DFT results

Crystal; Space group; System; measured; Functional; Remark; Result
V3MoC4; I4/mmm; -; -; GFN1-xTB (tight binding); -; volume 8.9 Å³/atom
magnesium iron oxide Mg₃FeO₄; Cmmm, no. 65; -; -; N12-SX; not the ground state; "hole mass (harmonic mean over directions) 5.256 m_e; largest spin moment on one atom 3.580 μB"
ordered Ta₀.₅Nb₀.₅I₃Br; C2, no. 5; +1.5% uniaxial strain parallel to [010]; -; MN12-SX; -; computed smallest direct gap 1.233 eV
CTe2; P42/mnm; at 8 GPa; -; rev-vdW-DF2; -; volume 21.6 Å³/atom
potassium nickel selenide KNi₂Se₂; I4/mmm, no. 139; -; a = 3.91, c = 13.414 Å (tetragonal ThCr2Si2-type, powder, diffraction); DFT-PBEsol; -; "density 5.441 g/cm³; mean distance to the nearest neighbour 2.539 Å; lattice constant a 3.872 Å; lattice constant c 12.80 Å; mean distance from the Se site to its 4 nearest neighbours 2.344 Å"
CrVO4-type GaPO₄; -; fixed AlPO₄ cell; -; DFT-r2SCAN; -; bulk modulus 173 GPa
Co₅Al₇ intermetallic; Amm2, no. 38; -; -; EAM (force field); without LO-TO splitting; highest zone-center phonon frequency 331 cm-1
cesium sodium gold antimonide CsNa₂Au₃Sb₂; R3̄m, no. 166; -; -; OFR2; -; "onset of strong absorption (10 per μm) 1.195 eV; reflectance at 589 nm 48.58 %; refractive index at 589 nm 3.645; extinction coefficient at 589 nm 2.604; refractive index at 193 nm 1.162; extinction coefficient at 193 nm 1.326"
CoAg₂Cu₂ intermetallic; I4/mmm, no. 139; (001)-plane biaxial strain: -1%; -; EAM (force field); -; volume 14.1 Å³/atom
antiperovskite Sc₃InN; Pm3̄m, no. 221; (111)-plane biaxial strain: -1.2%; unstrained Sc3InN (Pm-3m): volume = 17.60 Å³/atom (diffraction); r2SCAN-L; -; volume 17.4 Å³/atom
YVNO; P4/mmm, no. 123; -; -; DFT-HSE06; -; formation energy -2.20 eV/atom
Mo₆Al₇ intermetallic; R3̄m, no. 166; -; -; DFT-HSE06; -; density of states within about 0.4 eV of the Fermi level 0.420 states/eV per atom
Ni₅Co₂Ag₄ intermetallic; Cm, no. 8; -; -; DFT-r2SCAN; -; volume 13.2 Å³/atom
Sn₂GeCdSe₄; Pm, no. 6; -; -; r2SCAN+rVV10; -; volume 25.5 Å³/atom
SrCu₂GeSb₂; P3̄m1, no. 164; (0001)-plane biaxial strain: -2%; -; DFT-r2SCAN; -; "density of states within about 0.2 eV of the Fermi level 0.100 states/eV per atom; energy relative to the unstrained cell 5.667 meV/atom; mean in-plane stress, positive in tension -1.855 GPa"
Lu₃O₄At; P4/mmm, no. 123; -; -; DFT-PBEsol; -; "elastic constant C33 90.49 GPa; elastic constant C44 10.24 GPa; Poisson's ratio (Hill average) 0.306"
ZrSeTe; P21/m; at 4 GPa; -; r2SCAN+rVV10; -; computed band gap 0.00 eV
Ba₄Zn₆AlTlSn₈; I4̄2m, no. 121; -; -; DFT-PBEsol; doubtful; density of states within about 0.4 eV of the Fermi level 0.260 states/eV per atom
NiPdSn2; P21/m; -; -; DFT-PBEsol; -; "density 9.630 g/cm³; mean distance to the nearest neighbour 2.662 Å; lattice constant a 5.256 Å; lattice constant b 4.100 Å; lattice constant c 6.823 Å; β of the conventional cell 109.3 °"
rubidium copper gallium fluoride RbCuGaF₆; P312, no. 149; -; -; SevenNet-l3i5 (machine-learned potential); without LO-TO splitting; highest zone-center phonon frequency 472 cm-1
AsTe₂; C2/m, no. 12; -3% strain along the [100] axis, no transverse cell relaxation; -; DFT (LDA); doubtful; computed band gap 0.00 eV
cadmium gallium selenide CdGa₄Se₇; C2/c, no. 15; -; -; B3PW91; -; computed band gap 1.28 eV
HfTi2PtSe8; P2/m; +3.6% shear strain between [100] and [010]; -; r2SCAN+rVV10; -; "mean distance to the nearest neighbour 2.555 Å; shortest distance from Hf to its first shell of neighbours 2.628 Å; longest distance from Hf to its first shell of neighbours 2.663 Å"
HoLa₂O₄Cl; P4/mmm, no. 123; -; -; DFT-PBEsol; -; "density 6.365 g/cm³; mean distance to the nearest neighbour 2.425 Å; lattice constant a 3.954 Å; lattice constant c 9.048 Å; mean distance from the La site to its 4 nearest neighbours 2.253 Å"